Simulation summary

formula; space group; system; lab value; method; remark; largest spin moment on one atom [μB]
MnCa3N3; Cmcm, orthorhombic; Va_N^0 (6-fold site), 56 atoms/cell; -; r²SCAN-L; -; 2.074
Li2AgMnCl6; P1; -; -; AM05+U; -; 4.184
CaLa2RhS2O4; P-1; -; -; DFT-HSE06; -; 0.659
CoS2; Pa-3; -; ordered moment = 0.85 μB (for Co, neutron diffraction); DFT-HSE06; -; 1.217
MnSb4Se7; C2/m; -; -; TASK; not the ground state; 4.497
molybdenum oxytrichloride; C2, monoclinic; N_O, sublattice concentration 1/6; -; DFT-r2SCAN; doubtful: the result may have an error that comes from the set-up or the analysis; 0.473
NiZnMg2F8; P-1, triclinic; -; -; DFT-PBEsol; -; 1.704
HfMnO4; P2/c; -; -; revTPSS; not the ground state; 2.666